Calculated properties

Crystal	Space group	System	expt.	Theory	Theoretical E_gap [eV]
ordered Li3As0.5P0.5	P-6m2	-	-	HSEsol	1.16
tolovkite (IrSbS)	-	-	-	HSE	2.20
O4 Sn3 Zn1	Amm2	-1% biaxial strain parallel to (001)	-	mBJ	1.41
Pb5 S2 Sn1 Te4	Pm	-3.6% biaxial strain parallel to (100)	-	optB88-vdW	0.35
Ga1 In4 P3 Sb2	R3m	at a pressure of 2 GPa	-	HSE	0.00
indium(II) selenide (InSe)	C2/m	+1.5% biaxial strain parallel to (100)	unstrained InSe (R3m): band gap = 1.35 eV (at an unstated temperature, from exciton peaks in transmission)	HSE06+D3	1.73
TaRuCu2	I4/mmm	-	-	SCAN	0.00
Co4 Ni1 Pd1 Y6	I4/mmm	[100] axis strained by +2.4%, remaining dimensions unchanged	-	HISS	0.00